DFT results

Task: estimate the PBEsol result for Mg5CuO6 in Cmmm.
Answer: density of states within about 0.4 eV of the Fermi level 0.160 states/eV per atom, spin polarisation near the Fermi level -19.87 % and largest spin moment on one atom 0.322 μB

Task: estimate the WC result for Mn<sub>2</sub>NiAuBi<sub>2</sub> in R3m.
Answer: magnetic moment 1.50 μB per atom

Task: estimate the EAM (force field) result for FeCoNi in Imm2 (+1% uniaxial strain along [010]).
Answer: energy relative to the unstrained cell 0.296 meV/atom and uniaxial stress, positive in tension 0.861 GPa

Q: What does MACE-MPA-0 (machine-learned potential) give for Ruddlesden-Popper strontium orthotitanate?
A: The volume is 14.0 Å³ per atom.
Experiment gives it a volume of 13.58 Å³/atom (diffraction).

Task: estimate the PBE result for LiAgCO<sub>3</sub> in Pm.
Answer: formation energy -1.29 eV per atom

Q: What does PBEsol give for GeSi11 in P3m1?
A: The volume is 20.3 Å³ per atom.

Task: estimate the PBE result for GeSi<sub>2</sub>O<sub>6</sub> in C2 (+1.6% uniaxial strain along [001], other dimensions held).
Answer: computed band gap 4.57 eV

Task: estimate the LDA result for hcp cobalt.
Answer: lowest optical phonon at the zone centre (negative if imaginary) 177.1 cm⁻¹

Q: What does PBE+D3(BJ) give for ZnIn<sub>2</sub> in I4/mcm (+2.4% uniaxial strain along [001], other dimensions held)?
A: The density of states within about 0.2 eV of the Fermi level is 0.405 states/eV per atom.

Task: estimate the LDA result for Ga<sub>4</sub>NPAs<sub>2</sub> in R3m.
Answer: computed band gap 0.00 eV

Task: estimate the r2SCAN result for a 2D form of SnSSe (remark: doubtful).
Answer: ionization energy 6.41 eV

Q: What does PBEsol give for Ag3Cu3Sn2 in Pm (+3% biaxial strain in the (001) plane, other dimensions held)?
A: The mean distance to the nearest neighbour is 2.755 Å, the shortest distance from Sn to its first shell of neighbours is 2.749 Å and the longest distance from Sn to its first shell of neighbours is 3.089 Å.

Q: What does PBE+D3(BJ) give for MgCdZn<sub>6</sub>S<sub>8</sub> in P-42m?
A: The electron effective mass is 0.18 electron masses.

Q: What does PBE give for CsBa2AsBr2 in No. 187 (remark: doubtful)?
A: The mean electronic relative permittivity is 4.782.

Q: What does PBE give for rutile niobium dioxide?
A: The formation energy is -2.55 eV per atom.
As measured, it has a formation enthalpy of -797 kJ/mol (rutile type).

Task: estimate the optB88-vdW result for TiSi<sub>2</sub>O<sub>6</sub> in C222 (-1.5% biaxial strain in the (100) plane) (remark: doubtful: the cell isn't fully relaxed).
Answer: hole mass (harmonic mean over directions) 2.002 m_e, energy relative to the unstrained cell 3.625 meV/atom and mean in-plane stress, positive in tension -2.226 GPa

Task: estimate the PBEsol result for TiCo<sub>2</sub>Ga in P4/mmm.
Answer: density 8.203 g/cm³, mean distance to the nearest neighbour 2.502 Å, lattice constant a 3.895 Å, lattice constant c 3.142 Å and mean distance from the Ga site to its 8 nearest neighbours 2.502 Å

Q: What does PET-MAD-S 1.6+D3(BJ) (machine-learned potential) give for CdZnCl<sub>2</sub>Br<sub>2</sub> in Cm (+1% biaxial strain in the (100) plane)?
A: The energy relative to the unstrained cell is 1.238 meV/atom and the mean in-plane stress, positive in tension is 0.793 GPa.

Q: What does vdW-DF-cx give for Al<sub>4</sub>TeSe<sub>2</sub>S in P3m1?
A: The hole mass (harmonic mean over directions) is 0.314 m_e.

Task: estimate the PBEsol result for Pt<sub>3</sub>PdSi<sub>4</sub> in Pmc2<sub>1</sub> (-0.5% uniaxial strain along [100]).
Answer: longest distance from Pd to its first shell of neighbours 2.897 Å and mean transverse strain 0.180 %

Q: What does GLLB-SC give for WMoTe4 in P-6m2?
A: The hole mass (harmonic mean over directions) is 0.516 m_e.

Task: estimate the PET-OMat-S (machine-learned potential) result for Re<sub>3</sub>B in Cmcm (-2.4% uniaxial strain along [100]).
Answer: volume 12.5 Å³ per atom
As measured, unstrained Re3B (Cmcm) has a volume of 12.21 Å³/atom (diffraction).

Task: estimate the PBE result for WP2 in Cmc21.
Answer: density of states within about 0.2 eV of the Fermi level 0.175 states/eV per atom

Q: What does PBE give for MnFeCo<sub>2</sub>Ni<sub>4</sub> in Pmm2 (+1% uniaxial strain along [100])?
A: The density of states within about 0.2 eV of the Fermi level is 0.949 states/eV per atom, the spin polarisation near the Fermi level is -31.58 %, the largest spin moment on one atom is 3.078 μB, the energy relative to the unstrained cell is 0.374 meV/atom and the uniaxial stress, positive in tension is 1.469 GPa.

Task: estimate the PBE result for Cs<sub>3</sub>ScI<sub>6</sub> in Fm-3m.
Answer: formation energy -1.55 eV per atom

Q: What does PBEsol give for Tl<sub>3</sub>Al<sub>3</sub>P<sub>3</sub>SbAs<sub>2</sub> in P31m (at 4 GPa)?
A: The lattice constant a is 7.088 Å, the lattice constant c is 6.715 Å, the density is 6.017 g/cm³, the mean distance to the nearest neighbour is 2.424 Å, the shortest distance from P to its first shell of neighbours is 2.334 Å and the longest distance from P to its first shell of neighbours is 2.536 Å.

Q: What does PBEsol give for CaTi<sub>3</sub>O<sub>6</sub> in P4/mmm?
A: The density of states within about 0.2 eV of the Fermi level is 0.414 states/eV per atom, the spin polarisation near the Fermi level is 72.48 % and the largest spin moment on one atom is 1.469 μB.

Q: What does LDA give for TiReS<sub>4</sub> in P-6m2 (on the lattice of WReS4)?
A: The density of states within about 0.2 eV of the Fermi level is 0.783 states/eV per atom and the largest spin moment on one atom is 0.000 μB.

Q: What does r2SCAN+rVV10 give for Pd<sub>4</sub>GeSi in P-6m2?
A: The density of states within about 0.2 eV of the Fermi level is 0.436 states/eV per atom.

Q: What does HSE06 give for ScIn3O6 in Cm?
A: The computed band gap is 3.30 eV.

Q: What does GFN1-xTB (tight binding) give for Mo3WS8 in Imm2 (+1.5% uniaxial strain along [100], other dimensions held) (remark: doubtful: it relaxed to a cell whose proportions differ from the given one's by over 8%)?
A: The electron effective mass is 0.81 electron masses.

Q: What does r2SCAN+rVV10 give for Sn<sub>2</sub>SiC in R3m?
A: The volume is 19.9 Å³ per atom.